Simulation summary

When Au5Ag in #189 ([0001]–[11-20] shear strain: +1.5%) is calculated with HSE06 hybrid DFT, the computed band gap is 0.00 eV.
We ran HSE06 hybrid DFT on CaIn2S3O in #8 (cell parameters taken from CaBi2S3O) and found that its computed band gap is 2.31 eV.
When Y2N in #141 is calculated with HSE06 hybrid DFT, the computed band gap is 0.00 eV.
When ordered In0.25Al0.75N in #6 ((010) in-plane biaxial strain of -1%) is calculated with optB88-vdW, the computed band gap is 2.35 eV.
We ran HSE06 hybrid DFT on Hf3Se in #63 (cell parameters taken from Ti3Se) and found that its computed band gap is 0.00 eV.
We ran DD-PBE0 on ZnAl4P4S in #160 and found that its computed band gap is 2.41 eV.
We ran HSE06 hybrid DFT on MgNi in #123 and found that its computed band gap is 0.00 eV.
We ran HSE06 hybrid DFT on KAgZrF6 in #149 (external pressure of 10 GPa) and found that its computed band gap is 5.09 eV.
When Bi2S2Te in #12 (ε_[100] = -1.5%, uniaxial) is calculated with PBE0, the computed band gap is 2.18 eV.
We ran HSE06 hybrid DFT on ordered In0.6Al0.4As in #160 (external pressure of 1 GPa) and found that its computed band gap is 1.10 eV.
When ZnCN2 in #166 is calculated with HSE06 hybrid DFT, the computed band gap is 3.37 eV. Experiment gives ZnCN2 (I-42d) a band gap of 4.32 eV (indirect gap).
We ran N12-SX on BaMgC2N4 in #10 and found that its computed band gap is 3.95 eV.
When Zr2HfC2N in P-3m1 is calculated with HSE06 hybrid DFT, the computed band gap is 0.00 eV.
When Mg2Cd2SSe3 in P3m1 (+2% biaxial strain in the (11-20) plane) is calculated with HSE06 hybrid DFT, the computed band gap is 2.08 eV.
We ran DFT (PBEsol) on CdMg7S5Se3 in P3m1 and found that its computed band gap is 2.21 eV.
We ran r2SCAN meta-GGA on AlBP2 in #156 and found that its computed band gap is 0.75 eV.
We ran DFT-LDA on V2SiMoC4 in P3m1 and found that its computed band gap is 0.00 eV.
We ran HSE06 hybrid DFT on Ca2Pd2Zn in #71 and found that its computed band gap is 0.00 eV.
When V3Co2Ir in #12 is calculated with OFR2, the computed band gap is 0.00 eV.
When Co4PtAl5 in #123 is calculated with MS2, the computed band gap is 0.00 eV.
We ran r2SCAN+D3(BJ) on TiPt2Se4Te2 in #164 (ε_[11-20] = +1%, uniaxial) and found that its computed band gap is 0.00 eV.
We ran GW (G₀W₀@PBEsol) on Pd (ε_[111] = -1.6%, uniaxial) and found that its computed band gap is 0.00 eV. In the lab, unstrained Pd (Fm-3m) shows a band gap of 0 eV (a metal, no gap).
When ordered AlTeCl0.5Br0.5 in #8 is calculated with BLYP+D3, the computed band gap is 2.10 eV.
We ran HSE06 hybrid DFT on Ru7Al in #225 and found that its computed band gap is 0.00 eV.